[PET-OMat-S (machine-learned potential)] orthorhombic CGeSi₄ [Imm2], +2.4% [010] uniaxial strain: volume = 17 Å³ per atom
[PBEsol] calcium carbide-II: volume = 16 Å³ per atom [experimental value: CaC2 (P-1): volume 16.32 Å³/atom (diffraction)]
[r²SCAN+D3(BJ)] trigonal NbS₂Se₄Ti₂ [P3m1]: volume = 22 Å³ per atom
[GFN1-xTB (tight binding)] Si2CGe [Pmc21]: volume = 16 Å³ per atom
[PBEsol] rhombohedral GeSb₂Se₂Te₂ [R3̄m], under an applied pressure of 2 GPa: volume = 25 Å³ per atom
[r²SCAN+D3(BJ)] rhombohedral As₂S₂Se [R3m], +0.5% equibiaxial strain in (0001): volume = 21 Å³ per atom
[MACE-MPA-0 (machine-learned potential)] rhombohedral lanthanum chromite: volume = 12 Å³ per atom [experimental value: volume 11.79 Å³/atom (diffraction)]
[MACE-MPA-0 (machine-learned potential)] orthorhombic Dy₂FeRu₃Si₄ [C222]: volume = 16 Å³ per atom
[HSE06] orthorhombic Fe₂MnSi₃ [Cmmm] (remark: doubtful): volume = 14 Å³ per atom
[PET-OMat-S (machine-learned potential)] hexagonal CuO₂Tl [P6₃/mmc]: volume = 16 Å³ per atom
[rVV10] rhombohedral technetium hexafluoride [R3̄], under an applied pressure of 1 GPa: volume = 13 Å³ per atom
[PBEsol] trigonal AuCuIn₂ [P3m1]: volume = 19 Å³ per atom
[SG4] Ti4GaC2S [P-6m2]: volume = 13 Å³ per atom
[r²SCAN+rVV10] hexagonal GaNiV [P6₃/mmc]: volume = 12 Å³ per atom
[optB88-vdW] orthorhombic O₄PtSe [Cmcm]: volume = 12 Å³ per atom
[r²SCAN+rVV10] rhombohedral BiGe₃ScTe₆ [R3m]: volume = 30 Å³ per atom